Calculated properties

Crystal & Space group & System & Method & Result & measured \\
\hline
BiNbO4 & Cmc21 & +1.5% uniaxial strain along [010] & PBEsol & theoretical band gap 2.30 eV & BiNbO4 (Pnna): optical gap 3.08 eV (at an unstated temperature, by diffuse reflectance, on a polycrystal) \\
BaW2Se6 & C2/m & - & OFR2 & volume 27.7 Å³/atom & - \\
Ca₄MgSr & P4/mmm, no. 123 & - & HSE06 & volume 42.0 Å³/atom & - \\
ZrAuCl6 & P-1 & - & r²SCAN & density of states within about 0.2 eV of the Fermi level 0.565 states/eV per atom & - \\